DFT results

When TaCoCuAl in F-43m is calculated with r²SCAN, the density is 10.37 g/cm³, the mean distance to the nearest neighbour is 2.580 Å, the lattice constant a is 5.959 Å and the mean distance from the Co site to its 8 nearest neighbours is 2.580 Å. We ran BEEF-vdW on trigonal CaAu₂AgZn₂ in P3̄m1, #164 (ε_biax = -2% in the (0001) plane) and found that its calculated band gap is 0.00 eV. We ran HLE17 on Ge2SnS2Te in P3m1 and found that its mean electron mass is 0.27 electron masses. We ran r²SCAN on tetragonal Al₂SnSe in I4̄2d, #122 (ε_biax = +2% in the (110) plane) and found that its lowest optical phonon at the zone centre (negative if imaginary) is 73.98 cm⁻¹. We ran SevenNet-0+D3(BJ) (machine-learned potential) on AgZnInSeS2 in P1 and found that its volume is 23.6 Å³ per atom. We ran PET-OMAD-S (machine-learned potential) on monoclinic ZnPbSn₂S₂Se₂ in P2/m, #10 and found that its volume is 23.7 Å³ per atom. We ran GGA-PBEsol on Au and found that its volume is 17.0 Å³ per atom. In the lab, it shows a volume of 16.88 Å³/atom (293 K, diffraction). When orthorhombic CdP₂ is calculated with r²SCAN, the lattice constant a is 9.935 Å, the lattice constant b is 5.432 Å, the lattice constant c is 5.200 Å, the density is 4.127 g/cm³ and the mean distance to the nearest neighbour is 2.299 Å. Experimentally, it has a = 9.9, b = 5.408, c = 5.171 Å (diffraction, on the paper's own axes) and a density of 4.19 g/cm³ (α, single crystal, directly measured density).